Calculated properties

Crystal & Space group & Case & Theory & Remark & Result & observed \\
\hline
Ti$_4$CN$_3$ & Pmmm, #47 & -1% biaxial strain in the (010) plane & DFT-LDA & - & density of states within about 0.2 eV of the Fermi level 0.372 states/eV per atom; energy relative to the unstrained cell 4.492 meV/atom; mean in-plane stress, positive in tension -7.375 GPa & - \\
MgNi$_2$In & Fm$\bar{3}$m, #225 & on the lattice of MgAg2In & WC & - & density of states within about 0.2 eV of the Fermi level 0.776 states/eV per atom; mean Fermi velocity 4.795 10⁵ m/s; largest spin moment on one atom 0.000 μB & - \\
TlNbSn$_2$ & P6$_3$mc, #186 & on the lattice of TlNbGe2 & GGA-PBE & - & density of states within about 0.2 eV of the Fermi level 0.816 states/eV per atom & - \\
titanium monoarsenide & Fm$\bar{3}$m, #225 & - & GGA-PBEsol & - & density of states within about 0.2 eV of the Fermi level 0.751 states/eV per atom; mean Fermi velocity 4.471 10⁵ m/s; shear modulus (Hill average) 67.60 GPa; Young's modulus (Hill average) 172.4 GPa; elastic constant C11 307.9 GPa; elastic constant C12 37.78 GPa & - \\
PbGe & F$\bar{4}$3m, #216 & - & AM05 & - & density of states within about 0.2 eV of the Fermi level 0.171 states/eV per atom; mean Fermi velocity 7.774 10⁵ m/s & - \\
AuCuSnBi & P3m1, #156 & - & GGA-PBE & - & density of states within about 0.2 eV of the Fermi level 0.434 states/eV per atom & - \\
hexagonal silver nickel oxide & P6$_3$/mmc, #194 & - & r²SCAN & - & density of states within about 0.2 eV of the Fermi level 0.408 states/eV per atom; spin polarisation near the Fermi level 100 %; largest spin moment on one atom 0.960 μB & AgNiO2 (2H hexagonal, charge-ordered sqrt3 x sqrt3 cell, P6322): ordered moment 1.522 μB (for Ni, 4 K, neutron powder diffraction) \\
NiCu$_2$Al$_3$ & P4/mmm, #123 & - & GGA-PBE & - & density of states within about 0.2 eV of the Fermi level 0.214 states/eV per atom & - \\
rutile tungsten(IV) oxide & P4$_2$/mnm, #136 & - & rev-vdW-DF2 & - & density of states within about 0.2 eV of the Fermi level 0.304 states/eV per atom; shear modulus (Hill average) 151.5 GPa; Young's modulus (Hill average) 388.9 GPa; energy relative to the P63/mmc structure 23.57 meV/atom & - \\
W2Mo3 & C2/m & - & GGA-PBEsol & - & density of states within about 0.2 eV of the Fermi level 0.544 states/eV per atom & - \\
Zr3W3Bi2 & R32 & - & optB86b-vdW & - & density of states within about 0.2 eV of the Fermi level 0.495 states/eV per atom & - \\
KBiZr$_2$Se$_6$ & P4/mmm, #123 & - & DFT-LDA & doubtful & density of states within about 0.2 eV of the Fermi level 0.179 states/eV per atom & - \\